Task: estimate the HSE06 result for Hg₃CuMg₂O₆ (C2/m) (remark: doubtful: it includes the strain energy of another functional's geometry).
Answer: ΔH_f -1.11 eV atom⁻¹

Task: estimate the MACE-MPA-0 (machine-learned potential) result for beta-Cu₂BaS₂ (shear strain of +3.6% between the [001] and [100] directions).
Answer: softest optical mode frequency at q = 0 (negative if unstable) 51.12 cm⁻¹

Q: What does HSE06 give for MnCu₂SbS₄ (Fmm2) (spin spiral, turn angle 120°)?
A: The maximum spin magnetic moment on a single atom is 4.236 Bohr magnetons.

Task: estimate the PBEsol+DMFT result for Nb₃B₄ (Immm).
Answer: calculated band gap 0.00 eV
As measured, it has a band gap of 0 eV (metallic, no gap).

Q: What does OFR2 give for Sc₄SbTe₄ (C2/m)?
A: The density of states N(E) averaged over approximately E_F ± 0.2 eV is 0.338 states/eV per atom.

Q: What does r²SCAN give for SnThSe₃ (P2₁/m)?
A: The atomic volume is 28.7 Å³ per atom.

Task: estimate the SevenNet-0 (machine-learned potential) result for ordered In₀.₈Ga₀.₂P₀.₂As₀.₈ (Imm2).
Answer: softest optical mode frequency at q = 0 (negative if unstable) 47.20 cm⁻¹

Q: What does r²SCAN give for GaAlPd₅Ca (Fmm2)?
A: The unit cell dimension a is 5.846 Å, the cell parameter along the b axis is 5.850 Å, the cell length c is 14.80 Å, the crystal density is 8.774 g/cc and the average nearest-neighbor distance ⟨d_NN⟩ is 2.651 Å.

Task: estimate the GW (G0W0 from HSE06) result for AlLiSiGeO₆ (P2) ((010) biaxial strain, ε = -0.5%).
Answer: calculated band gap 8.00 eV

Task: estimate the LDA result for Ge₂PbCl₇F (Cm) (remark: doubtful: it includes the strain energy of another functional's geometry).
Answer: ΔH_f -1.19 eV atom⁻¹

Task: estimate the PBEsol result for PtRhCaSi₂ (I4̄m2).
Answer: density of states N(E) averaged over approximately E_F ± 0.2 eV 0.452 states/eV per atom

Task: estimate the PET-OMAD-S (machine-learned potential) result for beta′-molybdic oxide (P2₁/c) (under 3 GPa pressure).
Answer: atomic volume 12.5 Å³ per atom
In experiments on MoO3 (P21/c) at ambient pressure, the volume is 13.34 Å³/atom (diffraction).

Task: estimate the r2SCAN+D3(BJ) result for CH₃N₃O₂S (P1̄) (+2% [001] uniaxial strain).
Answer: calculated minimum direct band gap 4.605 eV

Task: estimate the r2SCAN+rVV10 result for GaPtV (P6₃/mmc) (remark: not the ground state; doubtful).
Answer: atomic volume 14.2 Å³ per atom

Q: What does HSE06 give for Cu₅MgBaP₂ (P4/mmm)?
A: The calculated band gap is 0.00 eV.

Task: estimate the r²SCAN result for Nb2MoO8 (Cmm2) (+2% biaxial strain in the (001) plane) (remark: doubtful: two programs disagree under PBEsol).
Answer: E_strained − E_unstrained 16.02 meV atom⁻¹

Q: What does r2SCAN+D3(BJ) give for C2H6Zn (P21/c) (at 2 GPa)?
A: The atomic volume is 8.1 Å³ per atom.

Q: What does vdW-DF3-opt1 give for Zr₃Sc₂N₄ (P3̄m1)?
A: The atomic volume is 12.9 Å³ per atom.

Task: estimate the PET-MAD-S 1.6 (machine-learned potential) result for SnCd₂S₂Te (I4/mmm) (remark: without LO-TO splitting).
Answer: highest optical phonon frequency at Γ 282 cm⁻¹

Task: estimate the rev-vdW-DF2 result for MnTiSe₄ (P2/m).
Answer: unit cell dimension a 5.943 Å, cell parameter along the b axis 3.483 Å, cell length c 6.002 Å, crystal density 5.597 g/cc, average nearest-neighbor distance ⟨d_NN⟩ 2.487 Å and β (conventional cell) 90.60 °

Task: estimate the r²SCAN result for Co2Cu3Al3 (Pmmm).
Answer: calculated band gap 0.00 eV

Q: What does r2SCAN+D3(BJ) give for ScICl (P1) (-0.75% biaxial strain in the (001) plane)?
A: The atomic volume is 29.0 Å³ per atom.

Task: estimate the r²SCAN result for cadmium metaborate (I4/m).
Answer: conduction-band effective mass 0.58 m_0

Task: estimate the HLE17 result for Mg2AsN3 (Cmc21) (+3.38% shear strain between [100] and [001]).
Answer: onset energy of strong light absorption (abs. coeff. 10/μm) 4.369 eV, R at 589 nm 13.20 %, index of refraction at 589 nm 2.141, extinction coefficient κ (λ = 589 nm) 0.000, index of refraction at 193 nm 2.626 and extinction coefficient κ (λ = 193 nm) 0.715